{"formula": "Ni4Fe", "sg": "C2/m, #12", "xc": "PBEsol", "volume per atom [A^3/atom]": 10.5}
{"formula": "Ta4NbV3W4Mo4", "sg": "Amm2", "xc": "PBEsol", "volume per atom [A^3/atom]": 15.6}
{"formula": "Pb7Pt2Pd", "sg": "Fmm2, #42", "xc": "EAM (force field)", "volume per atom [A^3/atom]": 27.9}
{"formula": "Rb2PdH2", "sg": "I4/mmm", "xc": "N12", "volume per atom [A^3/atom]": 23.8}
{"formula": "Al5As2P2Sb", "sg": "Imm2, #44", "xc": "MACE-MPA-0 (machine-learned potential)", "volume per atom [A^3/atom]": 23.2}
{"formula": "AlRhIrW", "sg": "I4/mmm, #139", "xc": "HSE06", "volume per atom [A^3/atom]": 13.9}
{"formula": "ZnSrOTe", "sg": "P63mc, #186", "xc": "PBEsol", "volume per atom [A^3/atom]": 22.8}
{"formula": "Ge2STe", "sg": "P21/m", "xc": "PBEsol", "volume per atom [A^3/atom]": 22.7}
{"formula": "Ca2ZnO3", "sg": "Immm", "xc": "MACE-MPA-0 (machine-learned potential)", "volume per atom [A^3/atom]": 12.8}
{"formula": "BiAgRb2Cl6", "sg": "I4/m, #87", "xc": "r2SCAN", "volume per atom [A^3/atom]": 30.2}
{"formula": "Pt2Se3Te", "sg": "Pm", "xc": "r²SCAN+D3(BJ)", "volume per atom [A^3/atom]": 21.9}
{"formula": "Mo4S2Te3Se3", "sg": "Pm, #6", "xc": "r²SCAN+rVV10", "volume per atom [A^3/atom]": 21.7}
{"formula": "MgHf2In3", "sg": "P4/mmm", "xc": "MACE-MPA-0 (machine-learned potential)", "volume per atom [A^3/atom]": 21.9}
{"formula": "AlGaTi4N2", "sg": "P-6m2, #187", "xc": "PET-OMAD-S (machine-learned potential)", "volume per atom [A^3/atom]": 12.8}
{"formula": "Ta2NbMoCo2", "sg": "Fmm2", "xc": "HSE06", "volume per atom [A^3/atom]": 14.8}
{"formula": "Pd2Nb5", "sg": "I4/mmm, #139", "xc": "r2SCAN", "volume per atom [A^3/atom]": 17.1}
{"formula": "W3Cr3B8", "sg": "P-1, #2", "xc": "PBEsol", "volume per atom [A^3/atom]": 8.8}
{"formula": "In3Hg2Ag3Se8", "sg": "P-4, #81", "xc": "PET-MAD-S 1.6 (machine-learned potential)", "volume per atom [A^3/atom]": 28.4}
{"formula": "Ba2OHI", "sg": "C2/m", "xc": "MACE-MPA-0 (machine-learned potential)", "volume per atom [A^3/atom]": 29.8}
{"formula": "NbTa2Zn3F18", "sg": "Immm, #71", "xc": "PBEsol", "volume per atom [A^3/atom]": 15.9}
{"formula": "MnLa2KO5", "sg": "Immm, #71", "xc": "HSE06", "volume per atom [A^3/atom]": 15.2}
{"formula": "Ca3SrBa4Te8", "sg": "R-3m, #166", "xc": "r2SCAN", "volume per atom [A^3/atom]": 38.8}
{"formula": "Ga10Cu3FeBa2", "sg": "Cm, #8", "xc": "HSE06", "volume per atom [A^3/atom]": 18.8}
{"formula": "AuSr2P", "sg": "R3m, #160", "xc": "PET-OMat-S (machine-learned potential)", "volume per atom [A^3/atom]": 32.4}
{"formula": "Bi4Ca4O8IBr3", "sg": "Cm, #8", "xc": "MACE-MPA-0 (machine-learned potential)", "volume per atom [A^3/atom]": 21.3}
{"formula": "In2ZnBa5", "sg": "Pbam, #55", "xc": "PBEsol", "volume per atom [A^3/atom]": 38.8}
{"formula": "zircon-type VScO4", "sg": "I41/amd, #141", "measured": "volume = 11.72 Å³/atom (diffraction)", "xc": "PBEsol", "volume per atom [A^3/atom]": 11.6}
{"formula": "GaZn4Pt5", "sg": "P4/mmm, #123", "xc": "PET-MAD-S 1.6 (machine-learned potential)", "volume per atom [A^3/atom]": 14.3}
{"formula": "Pd5PtAl2", "sg": "I4/mmm", "xc": "EAM (force field)", "volume per atom [A^3/atom]": 15.0}
{"formula": "Sc4FeCo3", "sg": "Fmmm", "xc": "MACE-MPA-0 (machine-learned potential)", "volume per atom [A^3/atom]": 15.3}
{"formula": "GeS", "sg": "Imma, #74", "measured": "GeS (Pnma): volume = 20.54 Å³/atom (diffraction)", "xc": "HSE06+D3", "volume per atom [A^3/atom]": 26.9}
{"formula": "Co4Al3SiGe4", "sg": "I-42m", "xc": "PBEsol", "volume per atom [A^3/atom]": 14.2}